We ran DFT (r2SCAN) on SrRuCdH6 (R3m) and found that its volume is 11.1 Å³/atom.
When La2GaAl2Ge (P-6m2) is calculated with HISS+SOC, the volume is 23.9 Å³/atom.
We ran MACE-MPA-0+D3(BJ) (machine-learned potential) on InAlGa2O6 (Cm) and found that its volume is 11.2 Å³/atom.
When Au3AsTe4 (I-42m) is calculated with PET-OMAD-S (machine-learned potential), the volume is 30.3 Å³/atom.
When NaPN2 (Fd-3m) is calculated with PET-OMat-S (machine-learned potential), the volume is 12.7 Å³/atom. Experiment gives NaPN2 (I-42d) a volume of 10.78 Å³/atom (diffraction).
When C2MgN2S2 (P2_1/c) is calculated with r²SCAN+D3(BJ), the volume is 17.5 Å³/atom.
When Cs2TeCl4I2 (I4/mmm) (at 4.5 GPa) is calculated with DFT (r2SCAN), the volume is 30.9 Å³/atom.
We ran DFT (LDA) on Cd4Se2STe (Pm) and found that its volume is 27.5 Å³/atom.